MACE-MPA-0 (machine-learned potential) gives Ru8Si (I4/mmm) a shear modulus (VRH average) of 130.8 GPa, an E_Hill of 337.6 GPa, a C11 of 424.9 GPa, a C12 of 175.4 GPa, a C13 of 196.0 GPa and a C33 of 442.4 GPa.

r2SCAN0 gives orthorhombic GeH2ClI (Pna21) (at 4 GPa) a computed bandgap of 5.18 eV.

BEEF-vdW gives hexagonal Ni3GeSe2 (P63/mmc) a near-Fermi-level density of states (DOS, window half-width ≈ 0.4 eV) of 0.764 states/eV per atom.

DD-RSH-CAM gives orthorhombic InBiO4 (Cmcm) a computed bandgap of 2.69 eV.

CAM-B3LYP predicts that monoclinic BaLaFeSnO6 (Pc) (on the lattice of SrLaFeSnO6) has a largest on-site spin moment of 4.165 Bohr magnetons.

DFT-HSE06 gives hexagonal NiAuPd3Ag (P-6m2) (remark: doubtful: it includes the strain energy of another functional's geometry) a formation enthalpy of -0.05 eV atom⁻¹.

WC gives hexagonal Ta4Co3 (P6/mmm) a near-Fermi-level density of states (DOS, window half-width ≈ 0.2 eV) of 0.967 states/eV per atom.

MACE-MPA-0+D3(BJ) (machine-learned potential) predicts that orthorhombic Ba3SiS (Imma) has a cell volume per atom of 39.2 Å3/atom.

DFT-PBEsol predicts that orthorhombic YAlC (Cmcm) has a near-Fermi-level density of states (DOS, window half-width ≈ 0.2 eV) of 0.140 states/eV per atom.

DFT-PBEsol gives trigonal platinum ditelluride (P-3m1) (+2% biaxial strain in the (0001) plane) a cell volume per atom of 24.5 Å3/atom. When unstrained PtTe2 (P-3m1) is measured, the volume is 24.43 Å³/atom (diffraction).

DFT-r2SCAN predicts that tetragonal Sr2HfPbSe6 (P4mm) has a computed bandgap of 0.00 eV.

PET-MAD-S 1.6 (machine-learned potential) predicts that cubic LaHg2Cd (Fm-3m) has a formation enthalpy of -0.49 eV atom⁻¹.

DFT-PBEsol gives monoclinic NiAgF4 (C2/m) (on the lattice of PdAgF4) (remark: doubtful) a spin polarization near the Fermi level of -57.96 %.

HSE06+BSE predicts that trigonal BaBe2ZnB2O6F2 (P-3) has a binding energy Eb of the lowest-energy direct exciton of 1.469 eV and an index of refraction at 589 nm (excitons included) of 1.723.

DFT-HSE06 predicts that CrAlF6 (P4/mmm) (spins up-up-down) has a total magnetic moment per atom of 0.12 μB/atom.

PBEsol+U predicts that tetragonal Sr2Ti2Sb2OF2 (I4/mmm) (+2.25% biaxial strain in the (001) plane, other dimensions held) has a near-Fermi-level density of states (DOS, window half-width ≈ 0.2 eV) of 0.403 states/eV per atom.